At the r2SCAN level, Nb$_3$WC$_2$N$_2$ (Pmm2, #25) shows a cell volume per atom of 10.9 Å3/atom. At the r2SCAN+rVV10 level, ScMnFe3Co (R3m) shows a cell volume per atom of 13.5 Å3/atom. At the LDA level, polar orthorhombic HfO$_2$ (Pca2$_1$, #29) shows a cell volume per atom of 10.7 Å3/atom. Experimentally, HfO2 (P21/c) has a volume of 11.53 Å³/atom (diffraction). At the vdW-DF-cx level, RuIr$_3$ (Pm$\bar{3}$m, #221) shows a cell volume per atom of 14.0 Å3/atom.